| Compound | Space group | Case | Functional | Remark | Calculated band gap [eV] | experiment |
|---|---|---|---|---|---|---|
| Ge3 Hf1 O8 | C2/m | - | HSE06 | - | 3.96 | - |
| Hf1 Se2 | R-3m | - | evGW0@PBEsol | - | 1.28 | Hf1 Se2 (P-3m1): band gap 1.13 eV |
| O4 Ta1 Y1 | I-4m2 | - | LDA | - | 2.53 | O4 Ta1 Y1 (phase not stated): optical gap 5.0 eV (luminescence excitation spectrum) |
| Ca2 Li1 P1 Se1 | P4/mmm | - | GW (G₀W₀@r2SCAN) | - | 2.56 | - |
| Cl1 S2 Sc1 Sr1 | C2/m | - | HSE06 | - | 2.97 | - |
| Hf1 Se1 Te2 | P21/m | - | r2SCAN+rVV10 | - | 0.00 | - |
| FePS | P21/c | - | HSE06 | - | 1.32 | band gap 0.25 eV (arsenopyrite type, ceramic, thermal gap, from resistivity above 500 K, resistivity vs temperature) |
| I2 Sn1 | P3m1 | applied [0001]–[1-100] shear of +1.12% | DD-RSH-CAM | - | 2.62 | unstrained I2 Sn1 (C2/m): band gap 2.4 eV |
| Cl6 Cu2 Zr1 | R3 | - | LDA | - | 1.66 | - |
| BaCdO2 | R-3m | - | B3PW91 | - | 3.24 | - |
| rutile VO2 | - | - | HSEsol | - | 0.00 | VO2 (monoclinic M1, P21/c): band gap 0.7 eV (approximate, insulating phase below 68 C) |
| Cd1 F6 Rb2 Zn1 | Fm-3m | - | SCAN | - | 3.99 | - |
| Cl1 Te1 | C2/m | - | DD-PBE0+SOC | - | 1.42 | - |
| Be3 Cd2 Se7 Zn2 | R3m | - | GW (G₀W₀@r2SCAN) | - | 2.38 | - |
| Cd2SeTe | Pmc21 | - | SCAN0 | - | 2.36 | - |
| MgZnS2 | I-42d | +3% uniaxial strain along [110] | LDA | - | 2.36 | - |
| Ba2CdTe2F2 | P-4m2 | - | PBE0 | - | 3.25 | - |
| MgCd2O3 | P-3m1 | - | PBEsol | - | 0.60 | - |
| B3 Ca5 F1 O9 | Cm | P = 4 GPa | DD-RSH-CAM | - | 8.66 | - |
| B2NP | R3m | +4.5% biaxial strain in the (10-10) plane, other dimensions held | GW (G₀W₀@HSE06) | - | 1.20 | - |
| LaIr | P63/mmc | - | HISS | - | 0.00 | - |
| Al2 Ga1 N3 | P3m1 | P = 1.5 GPa | r2SCAN0 | - | 5.37 | Al2 Ga1 N3 (alloy, P63mc): band gap 4.87 eV (film, optical transmittance and reflectance) |
| K1 Lu1 O2 | P63/mmc | applied [1-100]–[11-20] shear of +2.25% | HSE06 | - | 5.30 | - |
| Al2 As3 Ga4 P3 | P-4m2 | - | GW (G₀W₀@r2SCAN) | - | 1.98 | - |
| Ge2Si | P3m1 | - | QSGW | - | 0.99 | - |
| Al4 S1 Se2 Te1 | Pm | - | M06 | - | 2.62 | - |
| Fe1 La1 Mn1 Sn2 | I-4m2 | - | LAK | not the ground state | 0.00 | - |
| Al4PAs3 | Pmm2 | on the lattice of Ga4PAs3 | HSE06 | - | 1.98 | - |
| antifluorite K2S | - | +2% axial strain in the [111] direction | HSE06@PBE | - | 3.32 | - |
| Al1 Ga1 N3 Sc1 | I4mm | P = 8 GPa | DD-RSH-CAM | - | 2.12 | - |
| Al2 In1 N5 Sc2 | R3m | - | EV93 | - | 1.07 | - |
| Ga2 Sb1 Se1 | P4/mmm | - | HSE06 | - | 0.00 | - |